First-principles data

* antifluorite Na2S (Fm-3m): PBEsol mean lattice thermal conductivity at 300 K 6.131 W/(m K), mean lattice thermal conductivity at 300 K with a single isotope of each element 6.149 W/(m K)
* Ba₂SrCu₃O₆ (C2/m, monoclinic): HSE06 volume 14 Å³ per atom
* theta-aluminium oxide, under 1.5 GPa pressure: GLLB-SC calculated band gap 8.2 eV [expt.: Al2O3 (θ, C2/m) at ambient pressure: band gap = 7.4 eV]
* GaAl₃BP₅ (R3m, rhombohedral), in the GaAl₃BAs₅ lattice: HSE06 calculated band gap 1.4 eV
* NiZnTe (P4/nmm, tetragonal): LDA density of states within about 0.2 eV of the Fermi level 0.250 states/eV per atom
* TaHfMo₄ (P3̄m1, trigonal), in the TaNbMo₄ lattice: GAM density of states within about 0.2 eV of the Fermi level 0.846 states/eV per atom
* ZnGaAlS₂O₂ (C2, monoclinic): HSE06 calculated band gap 2.5 eV
* MgZn₄S₃Te₂ (Imm2, orthorhombic), in the CdZn₄S₃Te₂ lattice: HSE06 mean distance to the nearest neighbour 2.463 Å, mean distance from the Mg site to its 4 nearest neighbours 2.615 Å
* Co₂HfSi₂ (I4/mmm, tetragonal), under biaxial strain of +1.5% in the (100) plane, other dimensions fixed: HSE06 (remark: without LO-TO splitting) highest zone-center phonon frequency 500 cm⁻¹
* Sr₂Ca₂SbBiO (I4mm, tetragonal), uniaxial ε_[001] = +2%, ε_⊥ = 0: DD-r2SCANH calculated smallest direct gap 1.900 eV
* Ta₃In (P4/mmm, tetragonal), uniaxial strain ∥ [001]: +1.6%: HSE06 calculated band gap 0.0 eV
* MgF₂ (magnesium difluoride) (Pa3̄, cubic), under 8 GPa pressure: PBEsol (remark: without LO-TO splitting) highest zone-center phonon frequency 506 cm⁻¹ [expt.: MgF2 (P42/mnm) at ambient pressure: highest zone-centre phonon = 515 cm⁻¹ (polarized Raman scattering at room temperature)]
* TiAl3-type Pd3In (I4/mmm), +2% biaxial strain in the (110) plane, other dimensions held: PBEsol lowest optical phonon at the zone centre (negative if imaginary) 123.4 cm⁻¹
* Ti2TaNb3 (Cmmm), on the lattice of Ti2TaMo3: r²SCAN lowest optical phonon at the zone centre (negative if imaginary) 75.40 cm⁻¹
* Ba₂FeAuN (P4/mmm, tetragonal): SevenNet-0 (machine-learned potential) elastic constant C44 6.63 GPa, Poisson's ratio (Hill average) 0.318, longitudinal speed of sound in a polycrystal 2.642 km/s, transverse speed of sound in a polycrystal 1.365 km/s, elastic Debye temperature 155.4 K
* BaCuGe₃ (I4mm, tetragonal): PBEsol+D3 density of states within about 0.2 eV of the Fermi level 0.228 states/eV per atom
* Pb₄S₂SeTe (P4mm, tetragonal), uniaxial strain ∥ [100]: +3%: PBEsol volume 29 Å³ per atom
* Au₆CdAg (Cmmm, orthorhombic): r²SCAN (remark: without LO-TO splitting) highest zone-center phonon frequency 151 cm⁻¹
* KAgC₂N₂ (C2/m, monoclinic): r²SCAN highest zone-centre vibration of the computed cell 2213 cm⁻¹
* FrCsAgGaCl₆ (F4̄3m, cubic): PBEsol+SOC lowest optical phonon at the zone centre (negative if imaginary) 46.93 cm⁻¹
* W₃N (P6₃22, hexagonal): revTPSS density of states within about 0.2 eV of the Fermi level 0.518 states/eV per atom
* Hf2Ir (I4/mmm): HSE06 lowest optical phonon at the zone centre (negative if imaginary) 115.2 cm⁻¹
* Au2AgIn2Sn (P-4m2), -0.75% biaxial strain in the (001) plane: HSE06 density of states within about 0.2 eV of the Fermi level 0.273 states/eV per atom, mean in-plane stress, positive in tension -0.599 GPa
* W₂Ru₃Ag₃ (Amm2, orthorhombic): LDA density of states within about 0.2 eV of the Fermi level 0.605 states/eV per atom
* BaS2O6 (R3): HSE06+D3(BJ) formation energy -1.9 eV per atom
* Zn₄Se₃Te (P3m1, trigonal): PET-MAD-S 1.6 (machine-learned potential) lowest optical phonon at the zone centre (negative if imaginary) 40.68 cm⁻¹, mean lattice thermal conductivity at 300 K 12.76 W/(m K), lattice thermal conductivity across the c axis at 300 K 13.71 W/(m K), lattice thermal conductivity along the c axis at 300 K 10.86 W/(m K), mean lattice thermal conductivity at 300 K with a single isotope of each element 13.43 W/(m K)
* WAg2Ni (P4/mmm): HSE06 volume 15 Å³ per atom
* Sc₂TeS₂ (Cc, monoclinic): HSE06 (remark: doubtful) mean electron effective mass 0.41 electron masses
* InGa₂P₃ (Cmc2₁, orthorhombic): r²SCAN density 4.375 g/cm³, mean distance to the nearest neighbour 2.389 Å, lattice constant a 3.939 Å, lattice constant b 20.56 Å, lattice constant c 6.508 Å, mean distance from the P site to its 4 nearest neighbours 2.428 Å
* Mg2AgGaTe4 (I-42m), +1.5% uniaxial strain along [001]: HISS (remark: without LO-TO splitting) highest zone-center phonon frequency 265 cm⁻¹
* SrMoF6 (C2/m): PBEsol (remark: without LO-TO splitting) highest zone-center phonon frequency 605 cm⁻¹
* Sc₂O₂S (scandium oxysulphide) (C2/c, monoclinic): PBEsol volume 14 Å³ per atom [expt.: Sc2O2S (P63/mmc): volume = 13.43 Å³/atom (diffraction)]